delafossite ScCuO2 (R-3m), bismuth incorporated on the copper sublattice (BiCu), site fraction 1/7; Hartree-Fock (remark: doubtful); computed maximum gap around the Fermi energy: 7.963 eV; vs measured: undoped ScCuO2 (3-layer polytype, R-3m): optical gap = 3.88 eV (powder, UV-vis absorption spectra)
delafossite YCuO2 (R-3m), sulfur incorporated on the oxygen sublattice (SO), site fraction 1/26; DD-RSH-CAM; computed maximum gap around the Fermi energy: 5.065 eV; computed energy separation between the highest filled and lowest empty states: 5.065 eV; vs measured: undoped YCuO2 (phase not stated): optical gap = 3.5 eV
In3Ga4As7 (P1); HSE06 hybrid DFT; computed maximum gap around the Fermi energy: 0.760 eV; computed energy separation between the highest filled and lowest empty states: 0.760 eV
Ca4NiO6 (R-3c), scandium incorporated on the calcium sublattice (ScCa) (8-fold site), Sc doping level: 12.5%; HISS (remark: doubtful); computed maximum gap around the Fermi energy: 2.743 eV
Cd3Zn3S4Se2 (P-4m2); HSE06 hybrid DFT; computed maximum gap around the Fermi energy: 2.198 eV; computed energy separation between the highest filled and lowest empty states: 2.198 eV
RbAgZnS2 (Cmme), neutral antisite sulfur on the silver sublattice (SAg), 40-atom supercell; HSE06 hybrid DFT; computed maximum gap around the Fermi energy: 2.662 eV; computed energy separation between the highest filled and lowest empty states: 0.000 eV; vs measured: undoped RbAgZnS2 (alloy, I4/mmm): band gap = 2.05 eV (UV-vis diffuse reflectance)
Mg2Zn5O7 (Imm2), mercury incorporated on the zinc sublattice (HgZn) (site 1 of 3), site fraction 1/10; HSE06 hybrid DFT; computed maximum gap around the Fermi energy: 2.268 eV; computed energy separation between the highest filled and lowest empty states: 2.268 eV
Ga5Al2As2Sb5 (P1), neutral As-on-Sb antisite (site 2 of 5), 28-atom cell; HSE06 hybrid DFT; computed maximum gap around the Fermi energy: 0.772 eV; computed energy separation between the highest filled and lowest empty states: 0.772 eV
wurtzite-derived Mg2PN3, silver incorporated on the magnesium sublattice (AgMg), site fraction 1/16; HSE06 hybrid DFT; computed maximum gap around the Fermi energy: 3.388 eV; computed energy separation between the highest filled and lowest empty states: 0.959 eV; total spin magnetic moment of the cell: 1 μ_B; maximum atom-resolved spin moment: 0.294 μ_B; vs measured: undoped Mg2PN3 (Cmc21): band gap = 5.0 eV (powder, diffuse reflectance)
Cs2TeCl4I2 (I4/m); r²SCAN+rVV10; computed maximum gap around the Fermi energy: 1.825 eV; computed energy separation between the highest filled and lowest empty states: 1.825 eV
hexagonal GST-147 (P-3m1), yttrium incorporated on the antimony sublattice (YSb) (site 1 of 2), site fraction 1/12; HISS+SOC; computed maximum gap around the Fermi energy: 0.309 eV; computed energy separation between the highest filled and lowest empty states: 0.309 eV; vs measured: GeSb4Te7 (amorphous): optical gap = 0.5 eV (film, optical transmission)
fergusonite yttrium niobate, ruthenium incorporated on the yttrium sublattice (RuY), site fraction 1/4; HSE06 hybrid DFT; computed maximum gap around the Fermi energy: 2.623 eV; computed energy separation between the highest filled and lowest empty states: 2.623 eV; total spin magnetic moment of the cell: 5 μ_B; maximum atom-resolved spin moment: 3.716 μ_B; vs measured: undoped YNbO4 (monoclinic fergusonite, C2/c): band gap = 4.55 eV (powder, UV-vis diffuse reflectance)
ZrSnS4 (C2/m); HSE06+D3(BJ); computed maximum gap around the Fermi energy: 1.846 eV; computed energy separation between the highest filled and lowest empty states: 1.846 eV
BaSc2Te4 (Cmcm), Pb substituting for Sc, 1 in 8; HSE06 hybrid DFT; computed maximum gap around the Fermi energy: 0.915 eV; computed energy separation between the highest filled and lowest empty states: 0.000 eV
NaCd2InS4 (I-42m); r²SCAN+D3(BJ); computed maximum gap around the Fermi energy: 2.003 eV; computed energy separation between the highest filled and lowest empty states: 2.003 eV
Ga4P3As (I-42m); r²SCAN+rVV10; computed maximum gap around the Fermi energy: 1.630 eV; computed energy separation between the highest filled and lowest empty states: 1.630 eV; vs measured: GaP0.75As0.25 (alloy, F-43m): band gap = 2.12 eV (300 K, indirect, single-crystal epitaxial film, optical measurement)